{"formula": "Ta4WHfC6", "sg": "P3m1", "xc": "r2SCAN+rVV10", "calculated E_gap [eV]": 0.00}
{"formula": "Mn5Pd", "sg": "P-3m1", "xc": "MACE-MPA-0 (machine-learned potential)", "lowest ω_opt(Γ) (< 0 if imaginary) [cm-1]": 19.98}
{"formula": "Sn4S5Se3", "sg": "Cm", "case": "+1.6% uniaxial strain along [100]", "xc": "GGA-PBEsol", "calculated E_gap [eV]": 0.43, "expt.": "unstrained SnS1.25Se0.75 (alloy, P-3m1): optical gap 1.71 eV (300 K, piezoreflectance)"}
{"formula": "sillimanite (Al2SiO5)", "sg": "Pnma", "case": "+1% uniaxial strain along [001]", "xc": "GGA-PBEsol", "CBM effective mass [m_e]": 0.41}
{"formula": "Sn4Ge3Si3", "sg": "Imm2", "xc": "PET-OMAD-S (machine-learned potential)", "bulk elastic modulus [GPa]": 57}
{"formula": "InAlO3", "sg": "R3c", "case": "+0.75% biaxial strain in the (0001) plane", "xc": "rSCAN", "calculated smallest direct gap [eV]": 3.005}
{"formula": "Sn2Si3Ge5", "sg": "R3m", "xc": "PET-OMat-S (machine-learned potential)", "VRH shear modulus G [GPa]": 36.85, "aggregate Young's modulus Y (VRH) [GPa]": 91.15, "C11 [GPa]": 110.0, "C12 [GPa]": 30.89, "C13 [GPa]": 28.78, "C33 [GPa]": 123.1}
{"formula": "magnesium oxide (MgO)", "xc": "r2SCAN+D3(BJ)", "calculated E_gap [eV]": 5.88, "expt.": "band gap 7.8 eV (direct)"}
{"formula": "spinel MgGa2O4", "sg": "Fd-3m", "case": "-2% biaxial strain in the (001) plane", "xc": "GFN1-xTB (tight binding)", "volume per atom [Å3/atom]": 10.9}
{"formula": "CoPd3Cu2Sn6", "sg": "P-3m1", "case": "-2% uniaxial strain along [0001]", "xc": "r²SCAN", "E_strain [meV atom⁻¹]": 2.432, "σ_uniaxial (tensile > 0) [GPa]": -2.466}
{"formula": "D022 ZrAl3", "sg": "I4/mmm", "xc": "GGA-PBEsol", "calculated E_gap [eV]": 0.00, "expt.": "ZrAl3 (tetragonal, I4/mmm): band gap 0 eV (a metal, no gap)"}
{"formula": "AuNiO2", "sg": "P-4m2", "case": "+3.6% uniaxial strain along [110]", "xc": "WC", "density of states N(E) averaged over approximately EF ± 0.2 eV [states/eV per atom]": 0.685}
{"formula": "AuCo4AlS8", "sg": "F-43m", "case": "at 4 GPa", "xc": "GGA-PBEsol", "calculated E_gap [eV]": 0.47}
{"formula": "MnNi2In", "sg": "Fm-3m", "xc": "LDA", "volume per atom [Å3/atom]": 12.9, "expt.": "volume 13.96 Å³/atom (diffraction)"}
{"formula": "TaPt2Si3", "sg": "Pmc21", "xc": "PET-OMat-S (machine-learned potential)", "VRH shear modulus G [GPa]": 79.14, "aggregate Young's modulus Y (VRH) [GPa]": 205.8, "Poisson's ratio (Voigt–Reuss–Hill average)": 0.300, "vL (polycrystal) [km s⁻¹]": 4.874, "polycrystalline transverse sound velocity [km s⁻¹]": 2.604, "θD from elastic constants [K]": 347.0}
{"formula": "BaSr2Zr3O9", "sg": "P4/mmm", "xc": "r2SCAN+rVV10", "CBM effective mass [m_e]": 0.51}
{"formula": "Hg2SeTe", "sg": "P3m1", "xc": "GGA-PBE", "lowest ω_opt(Γ) (< 0 if imaginary) [cm-1]": 16.73}
{"formula": "L10 MnGa", "xc": "GGA-PBE", "magnetic moment per atom [μB/atom]": 1.31}
{"formula": "Zr3Fe8Al", "sg": "R3m", "xc": "GGA-PBE", "volume per atom [Å3/atom]": 13.9}
{"formula": "AlGa2N3", "sg": "P3m1", "xc": "GGA-PBE", "crystallographic density Dx [g/cm3]": 5.066, "mean NN distance [Å]": 1.934, "unit cell dimension a [Å]": 3.187, "cell parameter along the c axis [Å]": 15.53, "avg. NN distance at the Al site (4 neighbors) [Å]": 1.922}
{"formula": "β-lead dioxide", "sg": "P42/mnm", "case": "-3% uniaxial strain along [001], other dimensions held", "xc": "PW91", "remark": "without LO-TO splitting", "maximum zone-center phonon frequency (no LO-TO splitting) [cm-1]": 602, "expt.": "unstrained PbO2 (P42/mnm): highest zone-centre phonon 653 cm⁻¹ (Raman)"}
{"formula": "HfZrGe2O8", "sg": "I-4", "case": "+1.5% biaxial strain in the (001) plane", "xc": "GGA-PBEsol", "unit cell dimension a [Å]": 4.933, "cell parameter along the c axis [Å]": 10.38, "crystallographic density Dx [g/cm3]": 7.141, "mean NN distance [Å]": 1.853, "minimum first-shell distance around Hf [Å]": 2.153, "largest Hf–ligand distance in the first coordination shell [Å]": 2.238}
{"formula": "FeCo8Ni", "sg": "P3m1", "xc": "GGA-PBEsol", "unit cell dimension a [Å]": 2.452, "cell parameter along the c axis [Å]": 20.00, "crystallographic density Dx [g/cm3]": 9.350, "mean NN distance [Å]": 2.430}
{"formula": "In8SeSTe6", "sg": "Cmm2", "xc": "HSE03", "calculated smallest direct gap [eV]": 0.240}
{"formula": "Ga3P2As", "sg": "P3m1", "case": "+1.6% biaxial strain in the (0001) plane, other dimensions held", "xc": "GLLB-SC", "CBM effective mass [m_e]": 0.19}
{"formula": "Mg4InNbO8", "sg": "I-4", "xc": "HSE06@PBE", "calculated smallest direct gap [eV]": 4.254}
{"formula": "Pb3SnTi2O9", "sg": "Cm", "case": "+1% uniaxial strain along [010]", "xc": "LDA+U", "remark": "doubtful: the cell may not be fully relaxed", "hole eff. mass (directional harmonic avg.) [m_e]": 0.590}
{"formula": "Ga2PAs", "sg": "Cmm2", "xc": "GGA-PBEsol", "unit cell dimension a [Å]": 7.845, "lattice parameter b [Å]": 15.69, "cell parameter along the c axis [Å]": 5.544, "crystallographic density Dx [g/cm3]": 4.778, "mean NN distance [Å]": 2.383, "minimum first-shell distance around As [Å]": 2.426}
{"formula": "Ni2InSb", "sg": "P21", "xc": "WC", "density of states N(E) averaged over approximately EF ± 0.2 eV [states/eV per atom]": 0.497}
{"formula": "Sc4In3N7", "sg": "R3m", "xc": "PET-OMAD-S (machine-learned potential)", "formation energy per atom [eV atom⁻¹]": -1.11}
{"formula": "Ge4TeSe3", "sg": "R3m", "case": "at 8 GPa", "xc": "PET-OMAD-S (machine-learned potential)", "remark": "without LO-TO splitting", "maximum zone-center phonon frequency (no LO-TO splitting) [cm-1]": 187}
{"formula": "Ga3AlN3P", "sg": "P3m1", "case": "+1.5% biaxial strain in the (0001) plane, other dimensions held", "xc": "r2SCAN+D3(BJ)", "density of states N(E) averaged over approximately EF ± 0.2 eV [states/eV per atom]": 0.055}